[DFT (LDA)] ordered MoSe0.5Te1.5 in No. 156, ε = -3% along [0001], all other strain components zero: energy relative to the unstrained cell = 4.906 meV/atom, uniaxial stress, positive in tension = -2.288 GPa
[rev-vdW-DF2] ordered Sn0.5Ge0.5Sb2Te4, freestanding sheet, uniaxial strain εxx = -1%, x ∥ shortest lattice vector: electron affinity = 4.20 eV
[DFT-PBEsol] VCo2Sn in Fm-3m: volume = 13.1 Å³/atom; vs experiment: volume = 13.46 Å³/atom (diffraction)
[DFT-PBE] ordered ZrGe0.5Si0.5O4 in No. 82: lattice constant a = 4.844 Å, lattice constant c = 10.66 Å, density = 5.459 g/cm³, mean distance to the nearest neighbour = 1.801 Å, shortest distance from O to its first shell of neighbours = 1.674 Å, longest distance from O to its first shell of neighbours = 1.786 Å